DFT results

* AlPN2 (C2/m), sheet, 1 layer: PBE0@PBE E_vac − E_CBM 3.38 eV
* hexagonal ZrN (P6_3/mmc, hexagonal): PBEsol DOS within ~0.2 eV of E_F 0.366 states/eV per atom, average electron speed at the Fermi level 4.652 10⁵ m/s
* rhombohedral CoAl4 (R-3m, rhombohedral): PBE atomic volume 14.8 Å3/atom
* ilmenite-type MgSiO3, Al_Mg, sublattice concentration 1/8: PBEsol unit-cell edge length a 4.776 Å, lattice constant c 13.58 Å, mean distance between the dopant and its 6 nearest neighbours 2.022 Å, ΔV/V (per-atom volumes) 1.220 %
* HfSnSiGeO8 (I-4): r2SCAN energy relative to the composition-weighted average of HfSnGe2O8 and HfSnSi2O8 in their I-4 forms 10.49 meV per atom
* lonsdaleite Ge, (0001) surface plane, d_slab = 13.2 Å, hydrogen termination: PBEsol (remark: doubtful: the gap is so narrow that the bands may be crossed or inverted) calculated minimum direct band gap 0.028 eV
* rhombohedral Sc2CO (R-3m, rhombohedral), neutral v_Sc, 28-atom cell, μ_i = μ_i(pure element): r2SCAN E_form 7.30 eV
* monoclinic GeBiSbTe4 (C2/m, monoclinic), atomically thin sheet, 1 monolayer: rev-vdW-DF2 E_vac − E_CBM 4.34 eV
* orthorhombic ZnSiN2 (Pna2_1, orthorhombic), (100) surface plane, d_slab = 7.9 Å: HSE06 VBM depth below vacuum 6.36 eV
* PbSnSeTe (R3m), (11-20) surface, 8.8 Å film: r2SCAN mean NN distance 2.853 Å, slab thickness d between the centres of the outermost atoms 6.838 Å, minimum distance between any two atoms 2.763 Å
* monoclinic CdZn3SO3 (Pm, monoclinic), Ag_Cd, biaxially strained by +1.5% in the ordered crystal's own (001) plane, 1 out of 4: r2SCAN+D4 net spin magnetisation per cell 1 Bohr magnetons, maximum local spin moment 0.298 Bohr magnetons
* orthorhombic Y2Sc2In3N7 (Imm2, orthorhombic): PBEsol atomic volume 12.7 Å3/atom
* NiFe (C2/m), (001) surface, 8.5 Å film: vdW-DF-C09 magnetic moment per atom 1.70 μB/atom
* trigonal Ag2CuAl (P3m1, trigonal), (11-20) surface plane, d_slab = 7.1 Å: PBE (remark: doubtful: it includes the strain energy of another functional's geometry) surface energy 0.99 J/m2
* monoclinic Sb4Se3Te3 (C2/m, monoclinic), atomically thin sheet, 1 monolayer: SCAN (remark: doubtful) harmonic mean of the directional hole effective masses 0.843 m_0
* TaWSi4 (Cmmm), (010) surface, 4.0 Å film: r2SCAN+SOC (remark: doubtful: it includes the strain energy of another functional's geometry) surface energy 2.37 J/m2
* orthorhombic TiTaSi2 (Immm, orthorhombic), neutral Ta_Ti, +1% biaxial epitaxial strain on (010) (ordered-phase indexing), 32-atom simulation cell: PBE mean outward relaxation of the nearest neighbours around the defect 0.029 Å, maximum host-atom displacement 0.062 Å
* rhombohedral Ge3Si5 (R3m, rhombohedral), Sb_Ge (site 3 of 3), sublattice concentration 1/12: PET-MAD-S 1.6 (machine-learned potential) ΔE_sub 0.77 eV
* orthorhombic TaNbAsP (Imm2, orthorhombic), (010) surface plane, d_slab = 6.8 Å: r2SCAN+rVV10 work function 4.87 eV
* orthorhombic Zr2SnPbH6 (Amm2, orthorhombic): PET-MAD-S 1.6 (machine-learned potential) formation energy -0.19 eV/atom
* PbCl2-type BaCl2, (001) surface plane, d_slab = 18.7 Å: HSE06@PBE calculated minimum direct band gap 6.403 eV
* chalcopyrite CuGaSe2 (I-42d): HSE06+D3(BJ) calculated bandgap 1.37 eV; vs expt.: band gap = 1.69 eV (295 K, E0(A) transition)
* monoclinic Ga4AlAs5 (Cm, monoclinic), (11-20) surface plane, d_slab = 8.1 Å: HSE06@PBE calculated minimum direct band gap 2.012 eV; vs expt.: Al0.2Ga0.8As (alloy, F-43m): band gap = 1.7 eV (film, host layers of quantum well solar cell)
* AuCr2GaO4 (C2/m), Rh substituting for Cr, under -1% of biaxial strain in the (001) plane (on the ordered crystal's own axes), 25% Rh: r2SCAN (remark: not the ground state) DOS within ~0.4 eV of E_F 0.115 states/eV per atom, spin polarization near E_F 17.49 %, net spin magnetisation per cell 8.824 Bohr magnetons, maximum local spin moment 2.359 Bohr magnetons